Computed values

revPBE+D3 predicts that defect chalcopyrite CdGa2S4 (I-4) has a lattice constant a of 5.488 Å and a lattice constant c of 10.140 Å. When it is measured, a = 5.577, c = 10.08 Å (thiogallate).
DD-RSH-CAM gives KSi2P3 (C2/c) (on the r2SCAN structure) a calculated least direct gap of 2.00 eV.
BLYP gives LiF (#225) an isotropic shear modulus of 43.5 GPa, an isotropic Young's modulus of 107 GPa, an isotropic Poisson's ratio of 0.231, an elastic constant C11 of 102 GPa, an elastic constant C12 of 48.7 GPa and an elastic constant C13 of 48.7 GPa. Measurements on LiF (Fm-3m) find a shear modulus of 49 GPa, a Young's modulus of 91 GPa, a Poisson's ratio of 0.225, a C11 of 113.97 GPa (NaCl type, single crystal, 298 K, adiabatic) and a C12 of 42.4 GPa (single crystal).
rev-vdW-DF2 gives pyrochlore La2Hf2O7 (#227) a formation energy of -3.73 eV/atom.
r2SCAN meta-GGA predicts that AgTe (Pnma) has a formation energy of -0.07 eV/atom.
PBE0 gives KV4O10 (#63) a spin moment of V of 0.32 μB.
r²SCANh gives orthorhombic bixbyite Mn2O3 a calculated least direct gap of 1.59 eV. In the lab, Mn2O3 (ζ, perovskite, P-1) shows a band gap of 0.45 eV (direct).
DFT-LDA gives NbBr5 (#2) a formation energy of -0.84 eV/atom. Experimentally, NbBr5 (monoclinic) has a formation enthalpy of -556 kJ/mol (298 K).
optB86b-vdW predicts that pyrite-type OsS2 has a volume of 15.0 Å³/atom. In experiments on it, the volume is 14.79 Å³/atom (diffraction).
r2SCAN meta-GGA predicts that perovskite YbFeO3 has a volume of 10.9 Å³/atom. Experimentally, YbFeO3 (Pnma) has a volume of 11.01 Å³/atom (diffraction).
optB86b-vdW gives Pd2Si (#189) a longitudinal speed of sound of 5.24 km/s, a transverse speed of sound of 2.36 km/s and a Debye temperature of 319 K. Experiment gives it a Debye temperature of 337 K (calorimetric, low-temperature specific heat).
RPBE gives NaSi3BO8 (P-1) a bulk modulus of 64 GPa. Experimentally, it has a bulk modulus of 68.7 GPa (triclinic feldspar, B ordered in T1o, high-pressure powder X-ray diffraction).